DFT results

Compound; Symmetry; Case; Functional; Remark; Result; experimental value
BiGaO3; R3c; -; r2SCAN+rVV10; doubtful: it includes the strain energy of another functional's geometry; formation energy from the elements -1.8 eV per atom; -
MgZn5O6; R3; -; r²SCAN; -; "lattice parameter along the a axis 5.620 Å; c lattice constant 15.62 Å"; -
Si₃Sn; #115; neutral Li at an interstitial site (Liᵢ), in-plane strain: +1.6% biaxial, plane: (001), cell size: 32 atoms, μ_Si at the Si-rich limit; revPBE; doubtful: it includes the strain energy of another functional's geometry; formation energy 0.1 eV; -
In₅P₃Sb₂; #160; -; PET-OMat-S (machine-learned potential); -; formation energy from the elements -0.1 eV per atom; -
GaInSeTe; #160; -; SevenNet-0+D3(BJ) (machine-learned potential); -; "elastic tensor component C44 5.04 GPa; ν_VRH 0.334"; -
2H-S₂Sn; -; 2D sheet, 4-layer; HSE06@PBE; -; CBM depth below vacuum 5.0 eV; S2Sn (P-3m1): electron affinity = 4.16 eV (single crystal, 300 K, slight surface contamination, possible band bending, XPS and IPES)
BN; #42; 2D sheet, 3-layer; HSE06@PBE; -; computed bandgap energy 5.1 eV; BN (hexagonal, P63/mmc): band gap = 5.9 eV (monolayer, 298 K, approximate value)
AlInN₂; #156; (112̄0)-oriented surface, t_film = 8.3 Å; GGA-PBE; -; CBM depth below vacuum 4.2 eV; -
beta-N₄Si₃; -; neutral N vacancy defect (VN) (site 2 of 2), supercell size: 28 atoms, chemical potential limit: N-rich; SevenNet-l3i5 (machine-learned potential); -; formation energy 5.1 eV; -
O₃SiZn; #12; neutral Zn vacancy defect (VZn), 30-atom supercell, elemental reference states; GGA-PBE; -; formation energy 4.6 eV; -
GaTe; R3m; sheet, 2 layers; LDA; -; computed minimum direct energy gap 1.344 eV; GaTe (P63/mmc): smallest direct gap = 1.45 eV (film, optical transmission)
MoS₂Te₂W; #6; substitutional As impurity at the S site (AsS) (site 4 of 4), dopant: As, 25%; rVV10; doubtful: the average over energy may be far from the value at the Fermi level itself, and can even change the other way; electronic DOS in a window of about ±0.4 eV centered on the Fermi energy 0.353 states/eV per atom; -
Pb₃S₂Se; #139; substitutional I impurity at the S site (IS), 1/10 substitution; PET-MAD-S 1.6 (machine-learned potential); -; substitution energy E_sub 0.5 eV; -
ferroelectric LiNbO₃; -; -; SevenNet-0+D3(BJ) (machine-learned potential); -; volume 11 A^3/atom; volume = 10.62 Å³/atom (293 K, diffraction)
C₃Ta₂Zr; #59; (010)-oriented surface, t_film = 6.8 Å; GGA-PBE; -; electronic DOS in a window of about ±0.2 eV centered on the Fermi energy 0.258 states/eV per atom; -
O₄RuW; #113; (001)-oriented surface, t_film = 17.0 Å; r²SCAN; -; computed minimum direct energy gap 0.301 eV; -
Mo₂W₃; #69; -; GGA-PBEsol; -; electronic DOS in a window of about ±0.2 eV centered on the Fermi energy 0.512 states/eV per atom; -
LiAuSn2; P-3m1; (10-10) surface, 11.3 Å film; rev-vdW-DF2; -; electronic DOS in a window of about ±0.2 eV centered on the Fermi energy 0.392 states/eV per atom; -
Ag₃Au; #187; -; GGA-PBEsol; -; "lattice parameter along the a axis 2.855 Å; c lattice constant 9.471 Å"; -
LiBiO3; R-3c; (11-20) surface, 8.2 Å film; LDA; -; VBM depth below vacuum 7.4 eV; -
Al₂SeTe; -; neutral Se on the Te site (SeTe) in a sheet, 36-atom supercell, elemental reference states; GGA-PBEsol; -; formation energy -0.9 eV; -
Al₂AsP; #156; (112̄0)-oriented surface, t_film = 5.9 Å; LDA; -; CBM depth below vacuum 4.7 eV; -
STeTi; #156; 2D sheet, 2-layer; PBE+D3(BJ); doubtful; electron work function 4.6 eV; -
wurtzite FH₄N; -; substitutional O impurity at the F site (OF), dopant: O, 12.5%; LDA; -; "total magnetic moment per cell 1 Bohr magnetons; maximum site-projected spin moment 0.466 Bohr magnetons"; -
GeO₄Sn; #113; (100)-oriented surface, t_film = 4.7 Å; LDA; -; CBM depth below vacuum 6.2 eV; -
tetragonal O₃SrTi; #140; neutral Sr vacancy defect (VSr), 40-atom supercell, elemental reference states; revTPSS; doubtful: it includes the strain energy of another functional's geometry; formation energy 8.9 eV; -
Ga2AlAs2Sb; P3m1; -; PET-MAD-S 1.6 (machine-learned potential); -; "elastic tensor component C44 33.45 GPa; ν_VRH 0.247; empirical-model Hv 5.555 GPa; longitudinal sound velocity v_l (polycrystalline) 4.737 km/s; isotropic aggregate V_S 2.744 km/s; Debye temperature from elastic wave velocities 310.9 K"; -
rutile O₂Sn; -; (001)-oriented surface, t_film = 9.7 Å; GGA-PBE; -; VBM depth below vacuum 6.5 eV; O2Sn (rutile, P42/mnm): ionisation energy = 8.5 eV
Si2CGe; R3m; -; revPBE; -; electronic DOS in a window of about ±0.2 eV centered on the Fermi energy 0.121 states/eV per atom; -
CdI2-type Br₂Fe; -; 2D sheet, 2-layer; rev-vdW-DF2; -; electron work function 5.4 eV; -
TaNbC2; P4/mmm; B substituting for C (next to 4 Nb and 2 Ta), 1 in 16; TPSS; -; electronic DOS in a window of about ±0.4 eV centered on the Fermi energy 0.339 states/eV per atom; -
rh-In₂O₃; -; (0001)-oriented surface, t_film = 4.9 Å; GGA-PBEsol; -; VBM depth below vacuum 5.8 eV; In2O3 (Ia-3): ionisation energy = 8.15 eV